Relaxed structures from a DFT study of Nb on Sc's site in Sc2O3 (Ia-3)

They can include metastable forms and reference structures, such as a clean host or a free molecule. Learned potentials proposed many of the starting structures, and made any amorphous part.

A periodic cell (NbO96Sc63, charge -1, atomic moments summing to 2.3 μB), relaxed in r2SCAN:
160
Lattice="-9.8336 -9.8336 0 -9.8336 0 -9.8336 0 -9.8336 -9.8336" pbc="T T T"
Nb -19.66 -19.66 -19.66
O -11.298 -11.153 -18.643
O -13.816 -13.358 -18.38
O -16.035 -15.686 -18.27
Sc -12.647 -14.75 -17.212
Sc -11.946 -9.818 -17.209
Sc -14.744 -12.288 -16.858
Sc -9.834 -7.384 -16.867
O -16.037 -13.809 -16.143
O -13.464 -10.769 -16.136
O -8.543 -8.894 -16.136
O -15.686 -18.269 -16.035
O -13.81 -16.144 -16.037
O -10.768 -11.227 -16.014
O -18.27 -16.035 -15.687
O -13.354 -13.459 -15.686
O -11.216 -8.54 -15.662
Sc -14.75 -14.75 -14.751
Sc -17.212 -12.647 -14.75
Sc -9.833 -9.835 -14.75
Sc -7.375 -7.725 -14.751
Sc -12.289 -16.858 -14.744
Sc -12.288 -11.935 -14.749
O -13.358 -18.38 -13.815
O -16.144 -16.036 -13.809
O -11.226 -13.458 -13.811
O -8.435 -11.123 -13.808
O -13.358 -8.542 -13.813
O -10.768 -16.136 -13.464
O -15.686 -13.354 -13.46
O -13.812 -11.226 -13.459
O -8.892 -8.439 -13.458
O -10.771 -6.31 -13.461
O -13.459 -15.687 -13.355
O -18.38 -13.816 -13.358
O -8.542 -13.814 -13.358
O -6.207 -8.896 -13.357
O -11.12 -10.771 -13.344
Sc -14.75 -17.212 -12.647
Sc -9.832 -12.292 -12.645
Sc -16.857 -14.744 -12.289
Sc -11.935 -14.748 -12.288
Sc -12.644 -9.831 -12.293
Sc -7.726 -9.835 -12.292
Sc -2.8 -9.832 -12.284
Sc -11.943 -4.916 -12.293
Sc -9.818 -17.208 -11.946
Sc -14.748 -12.288 -11.935
Sc -4.916 -12.292 -11.943
Sc -9.834 -7.376 -11.942
O -11.153 -18.643 -11.298
O -8.54 -15.662 -11.216
O -13.459 -13.811 -11.226
O -18.643 -11.298 -11.153
O -16.014 -10.767 -11.228
O -6.209 -10.776 -11.229
O -11.121 -8.896 -11.226
O -8.545 -5.86 -11.233
O -10.771 -13.344 -11.12
O -8.896 -11.227 -11.121
O -4.005 -8.452 -11.128
O -13.807 -8.435 -11.123
O -5.854 -6.309 -11.125
O -10.774 -3.53 -11.124
O -11.227 -16.014 -10.768
O -16.136 -13.464 -10.769
O -6.31 -13.46 -10.771
O -13.344 -11.121 -10.771
O -3.53 -11.124 -10.774
O -8.441 -8.547 -10.772
O -11.229 -6.21 -10.777
Sc -7.385 -16.866 -9.834
Sc -9.835 -14.75 -9.833
Sc -12.293 -12.645 -9.831
Sc -17.208 -11.946 -9.818
Sc -7.377 -11.942 -9.834
Sc -14.75 -9.833 -9.835
Sc -9.834 -9.834 -9.834
Sc -4.918 -9.834 -9.833
Sc -12.291 -7.726 -9.835
Sc -2.461 -7.721 -9.85
Sc -7.376 -7.023 -9.837
Sc -9.833 -4.918 -9.835
Sc -4.917 -4.917 -9.834
Sc -12.284 -2.801 -9.832
O -8.44 -13.458 -8.891
O -11.227 -11.121 -8.896
O -16.136 -8.542 -8.894
O -6.324 -8.547 -8.897
O -13.357 -6.207 -8.896
O -3.533 -6.204 -8.899
O -8.441 -3.655 -8.901
O -8.894 -16.136 -8.543
O -13.814 -13.358 -8.542
O -15.662 -11.215 -8.54
O -5.86 -11.232 -8.545
O -10.771 -8.441 -8.547
O -1.031 -8.362 -8.512
O -8.897 -6.324 -8.547
O -11.129 -4.005 -8.452
O -11.123 -13.807 -8.435
O -8.547 -10.772 -8.442
O -13.458 -8.892 -8.439
O -3.655 -8.901 -8.441
O -6.21 -5.856 -8.442
O -8.512 -1.032 -8.363
Sc -9.835 -12.291 -7.726
Sc -14.752 -7.375 -7.725
Sc -4.92 -7.38 -7.733
Sc -9.85 -2.461 -7.721
Sc -7.725 -14.751 -7.375
Sc -16.867 -9.833 -7.385
Sc -11.942 -9.833 -7.376
Sc -7.023 -9.836 -7.376
Sc -7.733 -4.92 -7.38
Sc -2.81 -4.924 -7.379
Sc -9.836 -7.376 -7.023
Sc -4.918 -2.455 -7.021
O -13.46 -10.772 -6.31
O -8.547 -8.897 -6.324
O -11.125 -5.854 -6.31
O -1.288 -5.851 -6.309
O -6.208 -3.981 -6.313
O -8.896 -13.357 -6.207
O -10.776 -11.229 -6.21
O -5.857 -8.441 -6.209
O -3.981 -6.314 -6.208
O -8.899 -3.533 -6.203
O -6.31 -11.125 -5.855
O -11.232 -8.545 -5.86
O -8.442 -6.21 -5.857
O -3.524 -3.631 -5.858
O -6.309 -1.288 -5.852
Sc -12.293 -11.943 -4.916
Sc -9.835 -9.833 -4.918
Sc -4.917 -9.834 -4.918
Sc -7.38 -7.733 -4.919
Sc -2.455 -7.021 -4.918
Sc -9.834 -4.917 -4.917
Sc -4.917 -4.917 -4.917
Sc 0 -4.917 -4.917
Sc -7.379 -2.81 -4.924
Sc -4.917 0 -4.917
O -8.452 -11.128 -4.005
O -6.314 -6.208 -3.982
O -1.397 -3.632 -3.98
O -8.901 -8.441 -3.655
O -5.858 -3.524 -3.631
O -3.981 -1.397 -3.632
O -11.124 -10.774 -3.53
O -6.204 -8.899 -3.533
O -3.631 -5.859 -3.524
Sc -9.832 -12.284 -2.801
Sc -4.924 -7.379 -2.81
Sc -7.721 -9.85 -2.461
Sc -7.021 -4.918 -2.456
O -3.632 -3.981 -1.397
O -5.852 -6.309 -1.288
O -8.363 -8.511 -1.031
Sc -4.917 -4.917 0

A periodic cell (NbO96Sc63, charge +1, atomic moments summing to 0.8 μB), relaxed in r2SCAN:
160
Lattice="-9.8336 -9.8336 0 -9.8336 0 -9.8336 0 -9.8336 -9.8336" pbc="T T T"
O -11.192 -11.09 -18.748
O -13.808 -13.351 -18.384
O -16.047 -15.692 -18.278
Sc -12.646 -14.747 -17.207
Sc -11.956 -9.836 -17.18
Sc -14.757 -12.295 -16.86
Sc -9.818 -7.371 -16.853
O -16.044 -13.811 -16.146
O -10.777 -11.232 -16.051
O -13.462 -10.772 -16.146
O -8.547 -8.904 -16.15
O -15.692 -18.278 -16.046
O -13.812 -16.147 -16.044
O -18.278 -16.047 -15.693
O -13.362 -13.462 -15.689
O -11.229 -8.545 -15.712
Sc -12.295 -16.859 -14.756
Sc -14.754 -14.755 -14.754
Sc -17.208 -12.646 -14.746
Sc -12.295 -11.948 -14.747
Sc -9.835 -9.84 -14.748
Sc -7.374 -7.73 -14.746
O -13.351 -18.385 -13.807
O -16.146 -16.044 -13.811
O -11.23 -13.465 -13.813
O -8.443 -11.124 -13.813
O -13.355 -8.544 -13.817
O -10.771 -16.146 -13.462
O -15.689 -13.362 -13.462
O -13.814 -11.23 -13.465
O -8.898 -8.445 -13.467
O -10.772 -6.31 -13.464
O -13.461 -15.69 -13.363
O -18.385 -13.808 -13.351
O -8.544 -13.817 -13.354
O -11.124 -10.774 -13.362
O -6.203 -8.894 -13.357
Sc -14.746 -17.208 -12.645
Sc -9.833 -12.294 -12.643
Sc -16.859 -14.756 -12.295
Sc -11.947 -14.747 -12.295
Sc -12.643 -9.834 -12.294
Sc -7.725 -9.835 -12.291
Sc -2.813 -9.849 -12.296
Sc -11.937 -4.92 -12.292
Sc -9.837 -17.18 -11.956
Sc -14.746 -12.295 -11.947
Sc -4.92 -12.293 -11.937
Sc -9.832 -7.376 -11.942
O -11.091 -18.747 -11.192
O -8.545 -15.712 -11.229
O -13.465 -13.814 -11.229
O -16.051 -10.777 -11.232
O -6.2 -10.769 -11.223
O -11.123 -8.894 -11.228
O -8.543 -5.854 -11.224
O -10.774 -13.361 -11.124
O -18.747 -11.193 -11.091
O -8.894 -11.229 -11.123
O -13.813 -8.444 -11.123
O -3.955 -8.439 -11.121
O -5.85 -6.312 -11.123
O -10.762 -3.516 -11.119
O -11.232 -16.051 -10.777
O -16.146 -13.462 -10.771
O -6.31 -13.464 -10.772
O -13.362 -11.125 -10.774
O -3.517 -11.12 -10.763
O -8.438 -8.544 -10.773
O -11.222 -6.2 -10.769
Sc -7.371 -16.853 -9.819
Sc -9.84 -14.748 -9.835
Sc -12.294 -12.643 -9.832
Sc -17.18 -11.956 -9.836
Sc -7.376 -11.942 -9.832
Sc -14.748 -9.835 -9.839
Sc -9.834 -9.834 -9.833
Sc -4.919 -9.832 -9.827
Sc -12.29 -7.725 -9.835
Sc -2.487 -7.711 -9.831
Sc -7.373 -7.024 -9.834
Sc -9.827 -4.919 -9.832
Sc -4.917 -4.917 -9.833
Sc -12.296 -2.814 -9.848
O -8.445 -13.467 -8.898
O -11.229 -11.123 -8.893
O -16.15 -8.547 -8.904
O -6.305 -8.543 -8.893
O -13.357 -6.203 -8.894
O -3.521 -6.205 -8.896
O -8.435 -3.616 -8.89
O -0.919 -8.475 -8.576
O -8.905 -16.151 -8.548
O -13.817 -13.355 -8.544
O -15.712 -11.228 -8.545
O -5.854 -11.224 -8.543
O -10.773 -8.438 -8.544
O -8.893 -6.306 -8.543
O -8.576 -0.92 -8.475
O -11.124 -13.813 -8.443
O -8.544 -10.774 -8.438
O -13.467 -8.898 -8.444
O -3.616 -8.89 -8.435
O -6.202 -5.853 -8.437
O -11.122 -3.955 -8.438
Sc -9.835 -12.291 -7.725
Sc -14.747 -7.374 -7.73
Sc -4.92 -7.372 -7.72
Sc -9.83 -2.487 -7.71
Sc -7.73 -14.748 -7.375
Sc -16.853 -9.818 -7.37
Sc -11.942 -9.832 -7.376
Sc -7.024 -9.834 -7.373
Sc -7.72 -4.92 -7.372
Sc -2.808 -4.911 -7.372
Sc -9.834 -7.373 -7.023
Sc -4.921 -2.459 -7.022
O -13.464 -10.773 -6.31
O -8.543 -8.893 -6.305
O -1.282 -5.859 -6.316
O -11.123 -5.85 -6.312
O -6.206 -3.977 -6.304
O -8.894 -13.358 -6.203
O -10.769 -11.222 -6.2
O -5.853 -8.437 -6.202
O -3.978 -6.305 -6.205
O -8.896 -3.522 -6.205
O -11.224 -8.543 -5.853
O -8.437 -6.202 -5.853
O -3.521 -3.623 -5.856
O -6.316 -1.283 -5.859
O -6.312 -11.123 -5.85
Sc -12.293 -11.937 -4.92
Sc -9.832 -9.827 -4.919
Sc -4.917 -9.834 -4.917
Sc -7.371 -7.719 -4.92
Sc -2.459 -7.021 -4.92
Sc -9.833 -4.917 -4.917
Sc -4.912 -4.913 -4.912
Sc 0 -4.917 -4.917
Sc -7.372 -2.808 -4.911
Sc -4.917 0 -4.917
O -8.438 -11.122 -3.955
O -6.304 -6.205 -3.977
O -1.389 -3.62 -3.974
O -8.89 -8.435 -3.615
O -5.855 -3.521 -3.623
O -3.975 -1.389 -3.62
O -11.119 -10.763 -3.517
O -6.205 -8.896 -3.521
O -3.623 -5.856 -3.521
Sc -9.849 -12.296 -2.814
Sc -4.91 -7.372 -2.807
Sc -7.711 -9.831 -2.487
Sc -7.021 -4.921 -2.46
O -3.62 -3.975 -1.388
O -5.859 -6.316 -1.282
O -8.475 -8.577 -0.919
Sc -4.917 -4.917 0
Nb 0 0 0

A periodic cell (NbO48Sc31, charge +2), relaxed in HSE06:
80
Lattice="0 0 -9.8336 0 9.8336 0 9.8336 0 0" pbc="T T T"
Sc 2.486 2.837 -9.797
O 8.51 8.593 -9.015
O 3.547 1.302 -8.897
O 6.314 3.624 -8.9
O 1.383 6.246 -8.89
O 9.013 1.321 -8.597
O 5.855 6.312 -8.554
O 6.246 0.945 -8.453
O 0.938 3.549 -8.535
O 8.539 5.895 -8.45
O 3.936 8.447 -8.543
O 1.239 9.014 -8.514
O 3.626 3.981 -8.442
Sc 4.93 2.47 -7.721
Sc 9.831 7.336 -7.719
Sc 2.114 4.93 -7.365
Sc 7.022 4.928 -7.37
Sc 2.837 0.039 -7.349
Sc 7.714 0 -7.338
Sc 0.038 2.487 -6.998
Sc 4.904 7.367 -7.027
O 1.301 0.94 -6.287
O 8.55 3.977 -6.314
O 3.62 5.864 -6.301
O 6.208 8.897 -6.319
O 3.981 1.394 -6.208
O 5.863 3.535 -6.215
O 0.934 6.316 -6.212
O 8.887 8.449 -6.249
O 8.447 1.293 -5.899
O 1.393 3.627 -5.854
O 6.297 6.212 -5.867
O 3.52 8.551 -5.859
Sc 4.915 0 -4.92
Sc 9.832 -0.001 -4.92
Sc 2.471 2.115 -4.905
Sc 7.366 2.808 -4.931
Sc -0.001 4.917 -4.919
Sc 4.915 4.917 -4.92
Sc 2.465 7.023 -4.908
Sc 7.361 7.718 -4.933
O 6.311 1.282 -3.979
O 3.534 3.622 -3.971
O 8.438 6.205 -3.984
O 1.384 8.54 -3.94
O 0.945 1.383 -3.589
O 8.896 3.517 -3.627
O 3.968 6.297 -3.624
O 5.851 8.44 -3.63
O 8.531 8.894 -3.551
O 3.623 0.935 -3.52
O 6.211 3.969 -3.538
O 1.281 5.856 -3.524
Sc 4.927 2.466 -2.812
Sc 9.793 7.347 -2.839
Sc 2.808 4.905 -2.468
Sc 7.717 4.903 -2.474
Sc 2.117 9.831 -2.5
Sc 6.996 9.794 -2.488
Sc 0 2.498 -2.122
Sc 4.902 7.362 -2.118
O 1.291 3.937 -1.387
O 6.204 5.851 -1.397
O 3.586 8.888 -1.386
O 8.593 0.82 -1.323
O 5.895 1.385 -1.295
O 3.976 3.522 -1.285
O 8.892 6.285 -1.304
O 0.82 8.512 -1.243
O 8.449 3.586 -0.948
O 3.516 6.209 -0.939
O 6.283 8.532 -0.942
O 1.319 1.24 -0.822
Sc 4.915 0 -0.002
Sc 7.334 2.118 -0.004
Sc 4.915 4.917 -0.003
Sc 9.832 4.917 -0.002
Sc 7.347 6.996 -0.042
Sc 2.495 7.715 -0.002
Nb -0.001 9.832 -0.001

A periodic cell (NbO48Sc31, charge +1, net moment 1 μB), relaxed in HSE06:
80
Lattice="0 0 -9.8336 0 9.8336 0 9.8336 0 0" pbc="T T T"
Sc 2.464 2.813 -9.817
O 3.53 1.292 -8.902
O 6.306 3.628 -8.895
O 1.387 6.215 -8.89
O 8.477 8.575 -8.918
O 8.915 1.356 -8.578
O 0.932 3.531 -8.544
O 5.856 6.312 -8.549
O 3.954 8.445 -8.544
O 1.256 8.916 -8.48
O 6.215 0.945 -8.448
O 3.62 3.975 -8.447
O 8.54 5.878 -8.448
Sc 4.916 2.463 -7.726
Sc 0 7.347 -7.712
Sc 2.812 0.019 -7.372
Sc 2.11 4.917 -7.373
Sc 7.021 4.925 -7.373
Sc 7.708 -0.001 -7.349
Sc 0.018 2.463 -7.022
Sc 4.907 7.371 -7.026
O 1.291 0.933 -6.304
O 8.546 3.975 -6.316
O 3.621 5.859 -6.305
O 6.204 8.892 -6.309
O 3.974 1.388 -6.214
O 5.857 3.53 -6.214
O 0.94 6.307 -6.208
O 8.887 8.444 -6.218
O 8.443 1.293 -5.881
O 1.387 3.621 -5.861
O 6.301 6.211 -5.861
O 3.519 8.546 -5.86
Sc 4.915 -0.001 -4.919
Sc 9.832 0 -4.92
Sc 2.463 2.111 -4.919
Sc 7.369 2.811 -4.928
Sc 4.915 4.916 -4.919
Sc 9.832 4.917 -4.92
Sc 2.462 7.022 -4.91
Sc 7.369 7.722 -4.92
O 6.311 1.287 -3.979
O 3.529 3.622 -3.978
O 8.444 6.212 -3.977
O 1.387 8.541 -3.958
O 0.945 1.387 -3.62
O 8.892 3.526 -3.631
O 3.974 6.303 -3.625
O 5.858 8.444 -3.624
O 3.627 0.941 -3.529
O 6.21 3.974 -3.533
O 1.285 5.857 -3.523
O 8.54 8.899 -3.534
Sc 4.923 2.463 -2.813
Sc 9.814 7.369 -2.815
Sc 2.124 -0.001 -2.489
Sc 2.811 4.909 -2.465
Sc 7.72 4.915 -2.466
Sc 7.019 9.814 -2.467
Sc 9.832 2.486 -2.127
Sc 4.914 7.37 -2.114
O 8.575 0.917 -1.359
O 1.292 3.954 -1.391
O 6.211 5.859 -1.391
O 3.618 8.888 -1.39
O 5.878 1.388 -1.296
O 3.974 3.52 -1.29
O 8.898 6.302 -1.294
O 0.916 8.477 -1.26
O 1.355 1.258 -0.92
O 8.444 3.618 -0.948
O 3.525 6.205 -0.943
O 6.301 8.541 -0.937
Nb 0 0 -0.002
Sc 4.916 0 -0.002
Sc 7.345 2.124 -0.002
Sc -0.001 4.917 -0.003
Sc 4.915 4.916 -0.003
Sc 7.368 7.021 -0.021
Sc 2.485 7.709 -0.003

A periodic cell (NbO48Sc31, net moment 2 μB), relaxed in HSE06:
80
Lattice="0 0 -9.8336 0 9.8336 0 9.8336 0 0" pbc="T T T"
Sc 7.378 7.028 -9.832
O 3.524 1.29 -8.9
O 6.301 3.624 -8.896
O 1.388 6.206 -8.897
O 8.401 8.528 -8.826
O 8.866 1.382 -8.537
O 0.934 3.524 -8.548
O 5.852 6.305 -8.543
O 3.967 8.444 -8.546
O 6.196 0.943 -8.446
O 3.621 3.975 -8.45
O 8.537 5.845 -8.45
O 1.274 8.871 -8.428
Sc 4.91 2.458 -7.73
Sc 9.817 7.364 -7.723
Sc 2.806 0.005 -7.382
Sc 2.102 4.916 -7.381
Sc 7.018 4.916 -7.377
Sc 7.706 9.831 -7.358
Sc 0.003 2.457 -7.026
Sc 4.912 7.374 -7.022
O 1.288 0.938 -6.315
O 8.54 3.976 -6.308
O 3.622 5.856 -6.309
O 6.199 8.891 -6.3
O 3.972 1.387 -6.214
O 5.854 3.527 -6.21
O 0.936 6.301 -6.209
O 8.889 8.441 -6.191
O 8.445 1.293 -5.856
O 1.387 3.624 -5.864
O 6.303 6.208 -5.858
O 3.523 8.542 -5.861
Sc -0.001 0 -4.919
Sc 4.915 0 -4.92
Sc 2.457 2.107 -4.925
Sc 7.376 2.812 -4.919
Sc 4.915 4.917 -4.919
Sc 9.832 4.916 -4.919
Sc 2.455 7.02 -4.919
Sc 7.375 7.726 -4.913
O 6.308 1.291 -3.977
O 3.528 3.625 -3.98
O 8.444 6.209 -3.975
O 1.386 8.539 -3.982
O 0.942 1.392 -3.648
O 8.895 3.531 -3.629
O 3.978 6.306 -3.628
O 5.859 8.447 -3.624
O 3.632 0.942 -3.538
O 6.209 3.977 -3.53
O 1.291 5.857 -3.53
O 8.543 8.895 -3.523
Sc 4.919 2.459 -2.817
Sc 9.828 7.375 -2.811
Sc 2.124 0.002 -2.48
Sc 2.813 4.917 -2.462
Sc 7.73 4.917 -2.457
Sc 7.026 9.828 -2.457
Sc 0.015 2.469 -2.116
Sc 4.921 7.375 -2.108
O 8.558 0.961 -1.41
O 1.293 3.989 -1.389
O 6.21 5.857 -1.388
O 3.635 8.89 -1.393
O 5.864 1.389 -1.294
O 3.979 3.528 -1.296
O 8.896 6.309 -1.29
O 0.966 8.451 -1.301
O 1.431 1.305 -1.013
O 8.443 3.627 -0.942
O 3.53 6.209 -0.942
O 6.307 8.544 -0.939
Sc 4.916 0 -0.002
Nb 9.832 -0.001 -0.003
Sc 7.363 2.113 0
Sc 2.453 2.806 -0.006
Sc 4.915 4.917 -0.002
Sc 9.833 4.917 -0.002
Sc 2.469 7.719 -0.004

A periodic cell (NbO48Sc31, charge -1, net moment 3 μB), relaxed in HSE06 with forces of up to 0.16 eV/Å left:
80
Lattice="0 0 -9.8336 0 9.8336 0 9.8336 0 0" pbc="T T T"
Nb 0.005 0.006 -9.83
Sc 2.454 7.725 -9.828
O 3.521 1.289 -8.9
O 6.293 3.628 -8.898
O 1.39 6.184 -8.9
O 8.368 8.501 -8.802
O 8.791 1.471 -8.501
O 0.936 3.524 -8.545
O 8.537 5.833 -8.452
O 5.853 6.3 -8.542
O 4.001 8.446 -8.544
O 6.183 0.935 -8.443
O 3.625 3.978 -8.445
O 1.333 8.792 -8.366
Sc 4.908 2.449 -7.741
Sc 9.823 7.378 -7.727
Sc 7.724 0.007 -7.381
Sc 2.097 4.911 -7.385
Sc 7.019 4.912 -7.384
Sc 2.802 9.828 -7.391
Sc 9.831 2.445 -7.033
Sc 4.923 7.383 -7.024
O 1.29 0.934 -6.314
O 8.538 3.979 -6.305
O 3.625 5.856 -6.311
O 6.206 8.896 -6.296
O 3.976 1.388 -6.211
O 5.853 3.524 -6.212
O 0.936 6.295 -6.209
O 8.895 8.44 -6.187
O 1.389 3.626 -5.859
O 6.306 6.208 -5.855
O 3.531 8.537 -5.856
O 8.445 1.294 -5.836
Sc 4.915 -0.001 -4.92
Sc 9.832 -0.001 -4.921
Sc 2.449 2.096 -4.927
Sc 7.382 2.815 -4.913
Sc 4.914 4.915 -4.918
Sc 9.832 4.916 -4.92
Sc 2.449 7.019 -4.924
Sc 7.383 7.736 -4.913
O 6.3 1.296 -3.982
O 3.521 3.624 -3.983
O 8.443 6.207 -3.978
O 1.384 8.539 -4.003
O 0.935 1.39 -3.652
O 8.897 3.537 -3.629
O 3.979 6.309 -3.628
O 5.856 8.444 -3.628
O 3.625 0.937 -3.543
O 6.206 3.978 -3.528
O 1.293 5.853 -3.533
O 8.543 8.896 -3.524
Sc 4.907 2.452 -2.816
Sc 0.003 7.386 -2.803
Sc 2.815 4.923 -2.454
Sc 7.733 4.92 -2.454
Sc 2.109 9.824 -2.457
Sc 7.031 0.005 -2.449
Sc 0.008 2.454 -2.111
Sc 4.921 7.383 -2.099
O 8.501 1.035 -1.467
O 1.294 4 -1.389
O 6.207 5.856 -1.392
O 3.649 8.897 -1.394
O 5.831 1.387 -1.298
O 3.977 3.531 -1.297
O 8.893 6.309 -1.293
O 1.033 8.369 -1.333
O 1.47 1.335 -1.042
O 8.44 3.648 -0.94
O 3.537 6.207 -0.94
O 6.31 8.544 -0.941
Sc 4.916 0.001 -0.002
Sc 7.375 2.108 -0.011
Sc 2.447 2.802 -0.004
Sc 0 4.916 -0.003
Sc 4.914 4.916 -0.004
Sc 7.383 7.033 0.001

A periodic cell (NbO48Sc31, charge -2, net moment 2 μB), relaxed in HSE06:
80
Lattice="0 0 -9.8336 0 9.8336 0 9.8336 0 0" pbc="T T T"
Sc 7.375 7.045 -9.822
Sc 2.45 7.723 -9.826
Nb 0.159 0.16 -9.675
Sc 2.327 2.713 -9.71
O 3.647 1.313 -8.974
O 6.284 3.633 -8.902
O 1.382 6.196 -8.913
O 8.435 8.556 -8.847
O 3.984 8.47 -8.56
O 6.194 0.922 -8.454
O 8.721 1.501 -8.508
O 0.862 3.648 -8.522
O 8.513 5.861 -8.458
O 5.838 6.315 -8.544
O 3.596 3.965 -8.43
O 1.327 8.721 -8.336
Sc 4.921 2.452 -7.751
Sc 9.807 7.364 -7.716
Sc 2.713 0.125 -7.508
Sc 7.722 0.011 -7.386
Sc 2.083 4.922 -7.384
Sc 7.018 4.913 -7.375
Sc 0.127 2.326 -7.123
Sc 4.888 7.406 -7.027
O 8.524 4.005 -6.297
O 3.619 5.857 -6.308
O 6.202 8.895 -6.309
O 1.313 0.862 -6.187
O 3.964 1.406 -6.239
O 5.856 3.528 -6.215
O 0.933 6.286 -6.202
O 8.875 8.425 -6.183
O 8.47 1.275 -5.852
O 1.406 3.597 -5.871
O 6.293 6.213 -5.854
O 3.536 8.527 -5.834
Sc 4.897 9.831 -4.951
Sc 2.451 2.084 -4.913
Sc 7.405 2.809 -4.948
Sc 4.91 4.912 -4.925
Sc 9.83 4.884 -4.938
Sc 2.46 7.019 -4.923
Sc 7.37 7.723 -4.914
Sc 9.825 9.823 -4.897
O 6.314 1.292 -3.997
O 3.527 3.62 -3.978
O 8.447 6.204 -3.979
O 1.377 8.514 -3.975
O 0.922 1.383 -3.639
O 8.894 3.526 -3.633
O 3.98 6.293 -3.622
O 5.856 8.448 -3.632
O 3.632 0.934 -3.55
O 6.212 3.981 -3.542
O 1.291 5.84 -3.521
O 8.538 8.874 -3.504
Sc 4.912 2.46 -2.816
Sc 0.013 7.376 -2.791
Sc 7.044 0.014 -2.459
Sc 7.722 4.922 -2.465
Sc 2.119 9.809 -2.471
Sc 2.807 4.888 -2.43
Sc 0.009 2.45 -2.112
Sc 4.921 7.371 -2.112
O 8.554 0.989 -1.399
O 1.275 3.984 -1.366
O 6.203 5.857 -1.388
O 3.652 8.876 -1.411
O 5.86 1.378 -1.321
O 4.002 3.538 -1.309
O 8.873 6.332 -1.296
O 0.988 8.437 -1.28
O 1.499 1.328 -1.113
O 8.424 3.653 -0.96
O 6.331 8.539 -0.962
O 3.526 6.202 -0.941
Sc 7.364 2.121 -0.027
Sc 4.883 4.898 -0.005
Sc 9.822 4.939 -0.009
Sc 4.937 9.826 -0.012

A periodic cell (NbO48Sc31, charge +2), relaxed in DD-RSH-CAM with forces of up to 0.12 eV/Å left:
80
Lattice="0 0 -9.8336 0 9.8336 0 9.8336 0 0" pbc="T T T"
Sc 2.485 2.836 -9.796
O 8.521 8.594 -9.018
O 3.554 1.305 -8.894
O 6.309 3.621 -8.898
O 1.379 6.25 -8.887
O 9.016 1.309 -8.597
O 5.858 6.307 -8.552
O 6.251 0.948 -8.457
O 0.941 3.555 -8.532
O 8.536 5.9 -8.456
O 3.932 8.454 -8.541
O 1.24 9.017 -8.525
O 3.624 3.979 -8.447
Sc 4.93 2.471 -7.718
Sc 9.83 7.336 -7.72
Sc 2.117 4.931 -7.363
Sc 7.024 4.928 -7.37
Sc 2.837 0.041 -7.349
Sc 7.714 0.001 -7.338
Sc 0.04 2.486 -6.999
Sc 4.904 7.368 -7.028
O 1.304 0.943 -6.28
O 8.548 3.974 -6.308
O 3.618 5.867 -6.295
O 8.884 8.453 -6.254
O 6.212 8.895 -6.313
O 3.978 1.39 -6.21
O 5.866 3.541 -6.217
O 0.936 6.311 -6.216
O 8.454 1.295 -5.903
O 1.388 3.624 -5.857
O 6.292 6.215 -5.87
O 3.526 8.549 -5.862
Sc 4.915 0 -4.92
Sc 9.832 -0.001 -4.92
Sc 2.472 2.118 -4.904
Sc 7.366 2.806 -4.931
Sc 0 4.917 -4.919
Sc 4.916 4.917 -4.92
Sc 2.464 7.025 -4.908
Sc 7.36 7.716 -4.933
O 6.306 1.283 -3.976
O 3.541 3.62 -3.968
O 8.443 6.207 -3.982
O 1.378 8.537 -3.936
O 0.947 1.378 -3.585
O 8.893 3.523 -3.625
O 3.964 6.291 -3.621
O 5.853 8.445 -3.628
O 8.528 8.891 -3.558
O 3.62 0.938 -3.525
O 6.213 3.966 -3.544
O 1.283 5.859 -3.53
Sc 4.927 2.465 -2.81
Sc 9.791 7.347 -2.838
Sc 2.805 4.905 -2.467
Sc 7.714 4.902 -2.474
Sc 2.118 9.831 -2.501
Sc 6.997 9.792 -2.487
Sc 0.001 2.499 -2.123
Sc 4.901 7.361 -2.121
O 1.293 3.933 -1.381
O 6.207 5.854 -1.392
O 3.582 8.885 -1.381
O 8.594 0.818 -1.311
O 5.899 1.379 -1.298
O 3.973 3.527 -1.287
O 8.889 6.277 -1.308
O 0.817 8.524 -1.243
O 8.454 3.581 -0.951
O 3.522 6.213 -0.941
O 6.276 8.528 -0.945
O 1.307 1.239 -0.819
Sc 4.915 0 -0.002
Sc 7.333 2.119 -0.004
Sc 4.915 4.917 -0.003
Sc 9.832 4.918 -0.002
Sc 7.347 6.997 -0.044
Sc 2.495 7.715 -0.001
Nb -0.001 9.831 -0.001
